Calculated properties

tetragonal Mn3Ga (+3% uniaxial strain along [100]) was studied in revTPSS, where its magnetic moment equals 0.4 μB per atom. In the lab, unstrained Mn3Ga (D022, I4/mmm) shows a saturation moment per atom of 0.26 μB.
trigonal GaAlN2 [P3m1] was studied in PBEsol, where its calculated direct band gap equals 2.814 eV.
orthorhombic Eu2Pd2Al [Fdd2] was studied in PBE+U, where its E_f equals -0.7 eV/atom.
ReO3-type AlF3 (started as R32) was studied in LDA, where its calculated direct band gap equals 7.975 eV. In the lab, AlF3 (R-3c) shows a band gap of 11.0 eV (approximate value).
Within PBEsol, trigonal CdZnS2 [P3m1] is found to have a wavenumber of the lowest-lying optical phonon at the Brillouin zone centre (negative if imaginary) of 52.57 1/cm.
Within PBEsol, rhombohedral Si2CGe [R3m] is found to have an average DOS within approximately ±0.2 eV of the Fermi level of 0.185 states/eV per atom.
Within PBEsol, wurtzite InSb is found to have a V/N of 35 Å^3/atom. Experiment gives InSb (F-43m) a volume of 33.98 Å³/atom (diffraction).
Within r²SCAN, trigonal WSnS4 [P-3m1] (on the lattice of WReS4) is found to have an average DOS within approximately ±0.4 eV of the Fermi level of 0.199 states/eV per atom.
Within PET-MAD-S 1.6 (machine-learned potential), Y3Pt2Ga9 [Immm] (+0.5% biaxial strain in the (100) plane) is found to have a V/N of 18 Å^3/atom.
Within PBEsol, monoclinic Si2GeO6 [C2] is found to have a calculated bandgap energy of 4.5 eV.
hexagonal RuTiCN [P63mc] was studied in MACE-MPA-0 (machine-learned potential), where its E_f equals -0.3 eV/atom.
tetragonal MnFe2Pd9 [P4/mmm] was studied in MACE-MPA-0 (machine-learned potential) (remark: without LO-TO splitting), where its highest optical phonon frequency at Γ equals 202 1/cm.
Within PBEsol, rhombohedral Cs2SnCl3I3 [R3m] is found to have a hole conductivity effective mass (directional harmonic mean) of 0.586 mₑ.
δ-MoN [P63mc] (+1% biaxial strain in the (0001) plane) was studied in LDA, where its average DOS within approximately ±0.4 eV of the Fermi level equals 0.404 states/eV per atom.
A sheet of TaWTe4 (+2% biaxial strain in its plane) was studied in PBEsol, where its average DOS within approximately ±0.2 eV of the Fermi level equals 0.660 states/eV per atom, its total energy per atom referenced to zero strain equals 7.320 meV atom⁻¹ and its mean in-plane 2D stress (positive = tensile) equals 1.583 N/m.
rhombohedral Ti4MoN5 [R-3m] was studied in PBE, where its E_f equals -1.4 eV/atom.
monoclinic SrTiGeO5 [P21/c] (+2.4% biaxial strain in the (001) plane, other dimensions held) was studied in PBEsol, where its electron effective mass m* equals 1.09 mₑ.
Within optB88-vdW, a sheet of W2Mo2S5Se3 is found to have an electron effective mass m* of 0.46 mₑ.
Within PBE+D3(BJ), trigonal Ga4TeSeS2 [P3m1] (-3% biaxial strain in the (0001) plane, other dimensions held) (remark: without LO-TO splitting) is found to have a highest optical phonon frequency at Γ of 351 1/cm.
Within LAK, monoclinic La2LuAlO6 [C2/m] is found to have a V/N of 13 Å^3/atom.
rhombohedral BaSc2TiO6 [R32] (at 10 GPa) was studied in PBEsol, where its V/N equals 12 Å^3/atom.
w-AlN (+0.8% uniaxial strain along [11-20]) was studied in PBEsol, where its V/N equals 11 Å^3/atom. Experiment gives unstrained AlN (P63mc) a volume of 10.43 Å³/atom (diffraction).
tetragonal NiO [P42/mmc] (+1% uniaxial strain along [100]) was studied in r²SCAN, where its calculated bandgap energy equals 0.0 eV. In experiments on unstrained NiO (Fm-3m), the band gap is 4.2 eV (probably from optical gap).
orthorhombic Mg2SiO4 [Pbam] was studied in HSE06@PBE, where its calculated direct band gap equals 6.474 eV. In the lab, Mg2SiO4 (forsterite, Pnma) shows a band gap of 8.7 eV (300 K, normal-incidence specular reflectance).